[DFT (r2SCAN)] TiWC in P3m1, no. 156: lattice constant a = 3.001 Å, lattice constant c = 4.821 Å, density = 10.76 g/cm³, mean distance to the nearest neighbour = 2.119 Å, shortest distance from Ti to its first shell of neighbours = 2.114 Å, longest distance from Ti to its first shell of neighbours = 2.114 Å
[DFT (r2SCAN)] Ba3ZrTi2O9 in Pmm2, no. 25, (001) biaxial strain, ε = +1.2%: lattice constant a = 4.126 Å, lattice constant b = 12.25 Å, lattice constant c = 4.118 Å, density = 5.929 g/cm³, mean distance to the nearest neighbour = 2.134 Å, shortest distance from Zr to its first shell of neighbours = 2.051 Å
[DFT-PBE] Ti2GeSi3 in C222: lattice constant a = 4.869 Å, lattice constant b = 8.370 Å, lattice constant c = 8.634 Å, density = 4.769 g/cm³, mean distance to the nearest neighbour = 2.549 Å
[DFT-PBEsol] Ga4PAs3 in R3m: lattice constant a = 3.963 Å, lattice constant c = 38.82 Å, density = 5.043 g/cm³, mean distance to the nearest neighbour = 2.412 Å
[DFT-PBE] TiW in Pm-3m, no. 221, -1.2% [111] uniaxial strain: lattice constant a = 3.175 Å, density = 12.02 g/cm³, mean distance to the nearest neighbour = 2.719 Å, shortest distance from W to its first shell of neighbours = 2.719 Å, longest distance from W to its first shell of neighbours = 2.760 Å, mean transverse strain = 0.456 %
[DFT-PBEsol] Sr2RuSnO6 in I4/m, no. 87: lattice constant a = 5.587 Å, lattice constant c = 8.118 Å, density = 6.436 g/cm³, mean distance to the nearest neighbour = 2.108 Å, shortest distance from Sn to its first shell of neighbours = 2.051 Å, longest distance from Sn to its first shell of neighbours = 2.075 Å
[DFT-PBE] AgInSTe in C2, no. 5, ordered, space group I212121: lattice constant a = 8.828 Å, lattice constant b = 12.22 Å, lattice constant c = 6.153 Å, density = 5.332 g/cm³, mean distance to the nearest neighbour = 2.630 Å
[DFT-PBEsol] ZrSiC2 in R3m, +1.2% biaxial strain in the (0001) plane: lattice constant a = 3.323 Å, lattice constant c = 16.76 Å, density = 4.454 g/cm³, mean distance to the nearest neighbour = 1.976 Å, shortest distance from C to its first shell of neighbours = 1.893 Å, longest distance from C to its first shell of neighbours = 2.118 Å
[DFT (LDA)] BCT-zinc monoxide: lattice constant a = 5.458 Å, lattice constant c = 3.214 Å, density = 5.647 g/cm³, mean distance to the nearest neighbour = 1.919 Å; vs experiment: ZnO (phase not stated): density 5606 kg/m³, or 5.606 g/cm³ (hexagonal)
[DFT-PBEsol] Cr3Hf2ZrN6 in Amm2: lattice constant a = 4.366 Å, lattice constant b = 4.368 Å, lattice constant c = 12.92 Å, density = 9.273 g/cm³, mean distance to the nearest neighbour = 2.080 Å, shortest distance from Zr to its first shell of neighbours = 2.183 Å
[DFT-PBE] MnPtNiGa in F-43m, no. 216: lattice constant a = 6.041 Å, density = 11.40 g/cm³, mean distance to the nearest neighbour = 2.616 Å
[DFT-PBEsol] ZrPt2NiSi4 in Pm, no. 6, -1.2% [001] uniaxial strain: lattice constant a = 5.656 Å, lattice constant b = 3.599 Å, lattice constant c = 5.969 Å, density = 8.918 g/cm³, mean distance to the nearest neighbour = 2.419 Å, shortest distance from Zr to its first shell of neighbours = 2.580 Å
[DFT-PBE] BaTiO3 in Amm2, +1.5% biaxial strain in the (001) plane: lattice constant a = 4.042 Å, lattice constant b = 5.895 Å, lattice constant c = 5.820 Å, density = 5.586 g/cm³, mean distance to the nearest neighbour = 2.071 Å, shortest distance from O to its first shell of neighbours = 1.847 Å; vs experiment: BaTiO3 (Amm2): a = 3.99, b = 5.669, c = 5.682 Å (diffraction, on the paper's own axes); unstrained BaTiO3 (P4mm): density 6.04 g/cm³
[DFT-PBE] ordered Co2As0.8P0.2 in R-3m, no. 166: lattice constant a = 3.775 Å, lattice constant c = 46.28 Å
[DFT-PBEsol] anti-La2O3-type Mg3Sb2: lattice constant a = 4.555 Å, lattice constant c = 7.182 Å, density = 4.071 g/cm³, mean distance to the nearest neighbour = 2.877 Å, shortest distance from Sb to its first shell of neighbours = 2.825 Å, longest distance from Sb to its first shell of neighbours = 3.082 Å; vs experiment: a = 4.582, c = 7.244 Å (hexagonal), density 4.088 g/cm³ (α)
[DFT-PBEsol] chalcopyrite copper indium selenide in I-42d, no. 122: lattice constant a = 5.766 Å, lattice constant c = 11.61 Å, density = 5.790 g/cm³, mean distance to the nearest neighbour = 2.453 Å; vs experiment: a = 5.789, c = 11.612 Å (chalcopyrite, 298 K), density 5.77 g/cm³ (chalcopyrite)